r²SCAN predicts that PdRh₂CaC (P4/mmm, #123) has a volume of 14 Å³/atom.
r2SCAN+rVV10 predicts that PuCeNa₂Te₄ (P2/m, #10) has a volume of 33 Å³/atom.
r2SCAN+U gives MnKRb₂O₄ (Imm2, #44) a volume of 20 Å³/atom.
r²SCAN predicts that RaNaPO₄ (P3m1, #156) has a volume of 15 Å³/atom.
r2SCAN+rVV10 gives ZnZrBaAs₃ (P2₁/m, #11) a volume of 25 Å³/atom.
r²SCAN predicts that Ga₃IrY (P2₁/m, #11) has a volume of 18 Å³/atom.
r²SCAN gives SnRuMnTa (F4̄3m, #216) a volume of 15 Å³/atom.
r2SCAN+rVV10 gives PtSrBaGe (R3m, #160) a volume of 36 Å³/atom.
r²SCAN predicts that HfU₃Cs₂O₁₂ (R3̄m, #166) has a volume of 19 Å³/atom.
r²SCAN gives RhCa₂As₂ (C2/m, #12) a volume of 22 Å³/atom.
r2SCAN+rVV10 predicts that Rb₇H₅Se (Cmcm, #63) has a volume of 29 Å³/atom.
r²SCAN predicts that RbKRhF6 (P3m1) has a volume of 15 Å³/atom.
r²SCAN gives USbAs (P4/nmm, #129) a volume of 25 Å³/atom. Measurements on USbAs (P4/nmm) find a volume of 24.32 Å³/atom (diffraction).
r²SCAN gives Ca3Mn2Cu2P4 (P-3m1) a volume of 19 Å³/atom.
r²SCAN predicts that Al₂MgY₃ (P4/mmm, #123) has a volume of 25 Å³/atom.
r²SCAN predicts that In₃Sc₉O₂ (P3̄m1, #164) has a volume of 19 Å³/atom.
r²SCAN gives ZnHgP₂O₇ (C2, #5) a volume of 12 Å³/atom.
r2SCAN+rVV10 gives palladium disulfide (C2/m, #12) a volume of 19 Å³/atom. Measurements on PdS2 (Pbca) find a volume of 18.99 Å³/atom (diffraction).
r2SCAN+rVV10 gives TiBaS₄ (C2/c, #15) a volume of 27 Å³/atom.
r2SCAN+rVV10 predicts that ZnCa₂O₂Br₂ (I4/mmm, #139) has a volume of 18 Å³/atom.
r2SCAN+rVV10 predicts that RuCdRbCl₆ (C2, #5) has a volume of 29 Å³/atom.
r²SCAN predicts that TaK₅O₅ (C2/c, #15) has a volume of 19 Å³/atom.
r²SCAN predicts that Sc₂BaS₃ (P3̄m1, #164) has a volume of 21 Å³/atom.
r2SCAN+rVV10 gives FeCeTlS₃ (Cmcm, #63) a volume of 25 Å³/atom.